Calculated properties

According to HSE06, BiSbTe2Se [R3m] has a calculated VBM–CBM gap of 0.8 eV.

At the r2SCAN level, Cr3Ga [Fm-3m] shows a formation enthalpy of -0.1 eV/atom. As measured, Cr3Ga (Pm-3n) has a formation enthalpy of -47.1 kJ/mol (give or take 0.019, by high-temperature direct synthesis calorimetry).